Simulation summary

Cu3AsP (space group I4mm, No. 107) was studied in r2SCAN+rVV10, where its net magnetization equals 0.00 μ_B/atom.
ordered ZnSe0.8S0.2 (space group R3m, No. 160) was studied in r2SCAN+rVV10, where its calculated Eg equals 1.87 eV. As measured, ZnSe0.8S0.2 (P63mc) has a band gap of 2.84 eV (nanostructure, UV-vis absorption edge).
Cr(BF4)F2 (space group P21/m) was studied in r2SCAN+U, where its mass density equals 2.72 g cm⁻³ and its energy relative to competing phases equals 54 meV/atom.
Within r2SCAN, ordered Ba0.5Sr1.5Fe3O6Te (space group C2/m, No. 12) is found to have a highest magnetic moment on any atom of 3.48 μ_B, a μ_0M_s of 0.00 T and an energy by which FM order is favored over the best competing order of -487 meV per magnetic atom.
Within HSE06 fit to orders, Monte Carlo, V2SiO5 (space group Fddd, No. 70) (transition: Néel) is found to have a T_N from exchange constants fitted to HSE06 energies of spin configurations of 185 K.
Tl2SnS2 (space group P-3m1, No. 164) was studied in r2SCAN+rVV10, where its formation energy equals -0.42 eV/atom.
RbBH4 (space group P42/nmc) was studied in HSE06, where its calculated Eg^dir equals 7.27 eV.
Within r2SCAN+U, Sc2GaTiO5 (space group P21/m) is found to have a highest magnetic moment on any atom of 0.60 μ_B, a μ_0M_s of 0.00 T and an energy by which FM order is favored over the best competing order of -106 meV per magnetic atom.
Within r2SCAN, the boron carbide(021) surface (space group Cm, No. 8) (remark: may be polar) is found to have a surface formation energy of 3.40 J m⁻².
Within r2SCAN+rVV10, Ag4CoS3 (space group I4/mmm, No. 139) is found to have a net magnetization of 0.00 μ_B/atom.
Within r2SCAN+U, Mg2CoO4 (space group Cmmm, No. 65) is found to have a bulk modulus B of 137 GPa.
the Hg4Po3Te(100) surface (space group P-43m, No. 215) (different surface termination) was studied in r2SCAN+rVV10, where its surface formation energy equals 0.84 J m⁻².
PtAlNbO6 (space group P21, No. 4) was studied in r2SCAN, where its formation energy equals -2.23 eV/atom.
Within r2SCAN, SiI4 (space group Pbcn) is found to have a bulk modulus B of 3 GPa.
TiVMn2 (space group Fm-3m) was studied in r2SCAN, where its shear modulus equals 55 GPa and its Young modulus equals 133 GPa.
MgAlVO4 (space group Cmcm, No. 63) was studied in r2SCAN, where its highest magnetic moment on any atom equals 1.51 μ_B, its μ_0M_s equals 0.00 T and its energy by which FM order is favored over the best competing order equals -51 meV per magnetic atom.